First-principles data

[r2SCAN+SOC] NbWCN [P3m1], (11-20) surface, 7.3 Å film: vacuum work function = 4.38 eV
[HSE06@PBE] alpha-trisilicon tetranitride, neutral silicon antisite on the nitrogen site (site 4 of 4), supercell of 28 atoms: theoretical largest gap near EF = 2.350 eV, theoretical energy gap between occupied and unoccupied states = 1.643 eV, total spin moment per cell = 1 μB, max. atomic spin moment ms = 0.251 μB; vs lab value: undoped Si3N4 (P31c): optical gap 5.6 eV (powder, diffuse reflectance edge)
[DFT-r2SCAN] MgZn2O3 [P6_3mc], neutral zinc antisite on the magnesium site, 48-atom supercell, elemental reference states: ΔEf = 2.44 eV
[DFT-PBEsol] CaMn2Sb2 [P-3m1], (0001) biaxial strain ε∥ = -2.4%, ordered-cell indexing: max. atomic spin moment ms = 3.553 μB; vs lab value: unstrained CaMn2Sb2 (P-3m1): ordered moment 3.46 μB (for Mn, neutron diffraction)